crystal; symmetry; system; functional; remark; V/N [Å3/atom]; lab value
Sc₃PtCu₂; No. 10; -; r²SCAN; -; 17; -
Ag2SnS2Te; Cmc21; -; SevenNet-0+D3(BJ) (machine-learned potential); -; 27; -
copper aluminum disulfide; No. 156; -; DFT-LDA; -; 16; CuAlS2 (I-42d): volume = 18.38 Å³/atom (diffraction)
Zn₆In₂N; No. 225; -; HSE; -; 16; -
InAl₂N₃; No. 119; +0.5% (001) biaxial strain; MACE-MPA-0 (machine-learned potential); -; 12; -
Ba₂SnMnO₆; No. 225; -; PET-OMat-S (machine-learned potential); not the ground state; 14; -
sodium zinc arsenate; No. 82; -; WC; -; 15; -
Mg2CdZnTe4; Cm; +1.5% uniaxial strain along [010]; r²SCAN; -; 33; -